Simulation summary

At the DFT (PBEsol) level, tetragonal ScLaSrO₄ (I4mm) shows a minimum optical phonon frequency ω_min at the Γ point (imaginary modes negative) of -70.74 cm^-1.

According to HSEsol, tetragonal BiLi₂SbO₆ (P4/m) has a calculated energy band gap of 0.89 eV.

At the DFT (PBEsol) level, NaInO2 (R-3m) shows a lattice parameter a of 3.245 Å, a lattice constant c of 16.39 Å, a mass per unit volume of 5.659 g/cm^3, a mean nearest-neighbour (NN) spacing of 2.267 Å, a d_min(In–first shell) of 2.210 Å and a maximum first-shell bond length around indium of 2.210 Å. Experimentally, it has a = 3.235 Å (rhombohedral delafossite, hexagonal setting).

At the PBE0 level, β-V₂Zn₂O₇ (-3.6% strain applied along the [100] axis) shows a calculated lowest direct bandgap of 4.290 eV.

According to RPBE, tetragonal SnMgO₂ (P4mm) (remark: doubtful: it includes the strain energy of another functional's geometry) has a heat of formation of -1.66 eV atom⁻¹.

At the DFT (PBEsol) level, dyscrasite (Ag₃Sb) (Pmm2) (biaxially strained by +1% in the (001) plane, cell otherwise fixed) (remark: doubtful) shows an energy relative to the unstrained structure of 2.453 meV per atom.

According to SCAN, trigonal C₇Si (P3m1) has a calculated energy band gap of 1.21 eV.

At the PET-OMat-S (machine-learned potential) level, trigonal Cd₂MgSeTe₂ (P3m1) shows a heat of formation of -0.68 eV atom⁻¹.

At the DFT (r2SCAN) level, orthorhombic TiZrSn₂O₆ (Amm2) ((001) in-plane biaxial strain of -1.5%) shows a lattice parameter a of 7.721 Å, a cell length b of 5.728 Å, a lattice constant c of 6.142 Å, a mass per unit volume of 5.776 g/cm^3, a mean nearest-neighbour (NN) spacing of 1.958 Å and a d_min(Sn–first shell) of 2.170 Å.

At the PBE+D3(BJ) level, tetragonal PbO (P4/nmm) (lattice fixed to that of SnO) shows a minimum optical phonon frequency ω_min at the Γ point (imaginary modes negative) of 94.30 cm^-1.

According to PBE+D3(BJ), InTe-II (-3% strain applied along the [001] axis) (remark: doubtful) has an energy relative to the unstrained structure of 9.029 meV per atom.

At the DFT (r2SCAN) level, monoclinic TiSiO₄ (P2) (pressurized to 5 GPa) shows a mass per unit volume of 2.827 g/cm^3, a mean nearest-neighbour (NN) spacing of 1.681 Å, a d_min(Si–first shell) of 1.609 Å, a maximum first-shell bond length around silicon of 1.635 Å and a volumetric strain of -15.86 %.

According to DFT (PBEsol), monoclinic Sn₂HfSiO₈ (P2/m) has a mass per unit volume of 7.119 g/cm^3, a mean nearest-neighbour (NN) spacing of 1.947 Å, a lattice parameter a of 4.623 Å, a cell length b of 3.096 Å, a lattice constant c of 9.322 Å and a β (conventional cell) of 90.94 °.

According to r2SCAN+D3(BJ), monoclinic TaOBr₃ (C2/m) has a minimum optical phonon frequency ω_min at the Γ point (imaginary modes negative) of 29.17 cm^-1.

At the DFT (PBEsol) level, tetragonal ZnCoO₂ (P4̄m2) shows a lattice parameter a of 3.157 Å, a lattice constant c of 4.585 Å, a mass per unit volume of 5.681 g/cm^3 and a mean nearest-neighbour (NN) spacing of 1.944 Å.

According to DFT (PBEsol), tetragonal In₄Te₂SeS (I4̄m2) ((001) in-plane biaxial strain of +1.5%) has a lattice parameter a of 6.061 Å, a lattice constant c of 11.71 Å, a mass per unit volume of 6.372 g/cm^3, a mean nearest-neighbour (NN) spacing of 2.837 Å, a d_min(Te–first shell) of 3.033 Å and a maximum first-shell bond length around tellurium of 3.132 Å.